Simulation summary

In experiments on ZnSiO3 (phase not stated), the formation enthalpy is -306.95 kcal/mol (298 K). Within DFT-PBE, ZnSiO3 (Ibam) (remark: doubtful: it includes the strain energy of another functional's geometry) is found to have an E$_f$ of -2.21 eV per atom.

tetragonal AlN$_3$ScY (I4mm) was studied in PET-OMAD-S (machine-learned potential), where its E$_f$ equals -1.55 eV per atom.

MgFe3C2 (P6/mmm) was studied in DFT-PBE, where its E$_f$ equals 0.08 eV per atom.

Within DFT (LDA), PbSiSb2 (R3m) is found to have an E$_f$ of 0.26 eV per atom.

Within SevenNet-0 (machine-learned potential), trigonal Al$_5$BGa$_2$N$_8$ (P3m1) is found to have an E$_f$ of -1.07 eV per atom.

PbSiP2 (P3m1) was studied in DFT (LDA), where its E$_f$ equals 0.10 eV per atom.

tetragonal Cd$_2$KLaO$_4$ (P4/mmm) was studied in DFT-PBEsol, where its E$_f$ equals -1.74 eV per atom.

In the lab, Cs2Te (Pnma) shows a formation enthalpy of -361.42 kJ/mol (solution calorimetry). Within LAK, Cs2Te (P63/mmc) (remark: doubtful: it includes the strain energy of another functional's geometry) is found to have an E$_f$ of -1.14 eV per atom.

Within DFT-PBEsol, monoclinic As$_2$GaSb (Cm) is found to have an E$_f$ of 0.03 eV per atom.

When CaSO4 (Cmcm) is measured, the formation enthalpy is -2.4779 eV/atom (anhydrite, 298 K). anhydrite (calcium sulfate) (Cmcm) was studied in DFT-PBEsol, where its E$_f$ equals -2.34 eV per atom.

orthorhombic Co$_2$NiPt$_3$ (Cmmm) was studied in DFT-PBEsol, where its E$_f$ equals -0.09 eV per atom.

Within PET-MAD-S 1.6 (machine-learned potential), tetragonal AgInLa$_2$Sb$_4$ (P$\bar{4}$m2) is found to have an E$_f$ of -0.78 eV per atom.

Within DFT-PBE, rhombohedral CuGaO$_6$Ti$_2$ (R3) is found to have an E$_f$ of -2.27 eV per atom.

Within DFT (LDA), tetragonal Ag$_2$H$_2$Pd (I4/mmm) (remark: doubtful: it includes the strain energy of another functional's geometry) is found to have an E$_f$ of 0.02 eV per atom.

When Li2HfO3 (monoclinic, C2/c) is measured, the formation enthalpy is -1774 kJ/mol, or -3.0644 eV/atom (298 K). monoclinic lithium hafnate (Li$_2$HfO$_3$) (C2/m) was studied in MACE-MPA-0 (machine-learned potential), where its E$_f$ equals -2.93 eV per atom.

rhombohedral CaSSrTe (R3m) was studied in DFT-PBE, where its E$_f$ equals -1.88 eV per atom.

orthorhombic AlInPSb (Pmm2) was studied in MACE-MPA-0 (machine-learned potential), where its E$_f$ equals -0.23 eV per atom.

hexagonal HfMoN$_2$ (P$\bar{6}$m2) was studied in DFT-PBEsol, where its E$_f$ equals -1.05 eV per atom.

orthorhombic Cu$_2$NbS$_6$Ta (Pmc2$_1$) was studied in DFT-PBE, where its E$_f$ equals -0.76 eV per atom.

Measurements on SrSi2 (I41/amd) find a formation enthalpy of -120.9 kJ/mol, or -0.4177 eV/atom (298 K, Knudsen effusion mass spectrometry and weight loss). cubic strontium disilicide (SrSi$_2$) (P4$_3$32) was studied in PET-OMat-S (machine-learned potential), where its E$_f$ equals -0.34 eV per atom.

Within DFT-PBE, tetragonal CoNi$_6$Pt (P4/mmm) is found to have an E$_f$ of -0.03 eV per atom.

Within DFT-PBE, PbSrNF (R3m) (remark: doubtful: it includes the strain energy of another functional's geometry) is found to have an E$_f$ of -1.42 eV per atom.

TiPtSi4 (Amm2) was studied in WC (remark: doubtful: it includes the strain energy of another functional's geometry), where its E$_f$ equals -0.30 eV per atom.

trigonal Cd$_3$S$_2$Se (P3m1) was studied in MACE-MPA-0 (machine-learned potential), where its E$_f$ equals -0.64 eV per atom.

Within MACE-MPA-0 (machine-learned potential), MgHgS10 (C2/m) (remark: doubtful: it includes the strain energy of another functional's geometry) is found to have an E$_f$ of 0.07 eV per atom.

Measurements on Ti2N (P42/mnm) find a formation enthalpy of -397.4 kJ/mol (handbook value quoted as experimental). delta′-dititanium nitride (I4$_1$/amd) was studied in DFT-PBE (remark: doubtful: it includes the strain energy of another functional's geometry), where its E$_f$ equals -1.33 eV per atom.

trigonal CN$_4$TiW$_4$ (P3m1) was studied in SevenNet-l3i5 (machine-learned potential), where its E$_f$ equals -0.40 eV per atom.

Within LAK, cubic CuZr (Pm$\bar{3}$m) (remark: doubtful: it includes the strain energy of another functional's geometry) is found to have an E$_f$ of -0.04 eV per atom.

cubic CaO$_3$Sb (Pm$\bar{3}$m) was studied in DFT-r2SCAN, where its E$_f$ equals -1.93 eV per atom.

orthorhombic Au$_2$CuIn (Pmmm) was studied in revTPSS (remark: doubtful: it includes the strain energy of another functional's geometry), where its E$_f$ equals -0.10 eV per atom.

CsRbHfF6 (P3m1) was studied in DFT-PBEsol, where its E$_f$ equals -3.48 eV per atom.

rhombohedral HgMgSeTe (R3m) was studied in DFT-PBE, where its E$_f$ equals -0.63 eV per atom.